Li2TaNbO6 (space group R-3), +1.5% uniaxial strain along [0001] by MACE-MPA-0+D3(BJ) (machine-learned potential) -> volume 10.8 Å³/atom
Ba2ZrSnO6 (space group P4/mmm) by WC -> volume 14.5 Å³/atom
Pb6S3SeTe2 (space group C2/m, No. 12), under biaxial strain of -1% in the (100) plane by PET-OMAD-S (machine-learned potential) -> volume 28.3 Å³/atom
Cd4S3Se (space group Cm) by PET-OMAD-S (machine-learned potential) -> volume 25.6 Å³/atom
lonsdaleite-type Sn by GFN1-xTB (tight binding) -> volume 34.5 Å³/atom [expt.: Sn (I41/amd): volume = 27.06 Å³/atom (298 K, diffraction)]
iron cobalt fluoride FeCoF4 (space group Cmmm, No. 65), [010] axis strained uniaxially by -1.6% by vdW-DF-C09 -> volume 11.5 Å³/atom
lithium manganese oxide LiMnO2 (space group Fddd, No. 70) by SevenNet-0 (machine-learned potential) -> volume 9.7 Å³/atom [expt.: LiMnO2 (Pmmn): volume = 9.23 Å³/atom (diffraction)]
cesium nickel fluoride CsNi2F7 (space group Cmmm, No. 65) by PBE+U -> volume 15.7 Å³/atom